DFT results

Sc4As3Se [I4/mmm] / r2SCAN / calculated band gap: 0.00 eV
Sr2Ni2GeP (102) [P2_1], no spin / r2SCAN / work function: 3.16 eV
SrMgSi4O10 [P4/ncc] / r2SCAN / formation energy: -3.08 eV per atom
Zn2AlO2(BO3) [Pbam], (001) face / r2SCAN / ionization energy: 5.96 eV
tetragonal thallium indium diselenide / r2SCAN+rVV10 / volume: 27.9 Å³ per atom; vs lab value: volume = 27.77 Å³/atom (diffraction)
Ba8Ta16O31 [I4/mmm] / r2SCAN / formation energy: -2.86 eV per atom
Zr5In12Sn3 [I4/m] / r2SCAN / density: 8.12 g/cm³ / energy above competing phases: 23 meV/atom / cohesive energy: 3.67 eV/atom / states at Fermi level: 0.22 per eV per atom
Rb3La3Ta5ReO21 [P1] / r2SCANh / volume: 15.2 Å³ per atom
Ca4Ga4Al2O12(O2) [Cm] / HSE06 / formation energy: -2.52 eV per atom
γ′-vanadium pentoxide [Pnma] / HSE06 / calculated least direct gap: 3.31 eV; vs lab value: V2O5 (Pmmn): smallest direct gap = 2.3 eV (powder, diffuse reflectance)
Ba23HgSb8(BO3)8 [P3m1] / HSEsol / calculated band gap with spin-orbit coupling: 1.19 eV
Sr3LaO4 [Pm-3m] / r2SCAN+rVV10 / shear modulus: 63 GPa / Young's modulus: 159 GPa
zirconium titanate [P2] / r2SCAN / magnetic moment: 0.00 μB per atom
Cu3FeS4 [I-42m] / r2SCAN / density: 4.41 g/cm³ / energy above competing phases: 5 meV/atom / cohesive energy: 3.93 eV/atom / states at Fermi level: 0.47 per eV per atom; vs lab value: Cu3FeS4 (idaite): density = 4.2 g/cm³ (specific gravity)
Ta5SeS2 (001) [P4mm] / r2SCAN+D4 / surface energy: 0.21 J/m²
Cu2GaBTe4 [I-4] / HSE06 / calculated least direct gap: 1.91 eV / calculated band gap with spin-orbit coupling: 1.31 eV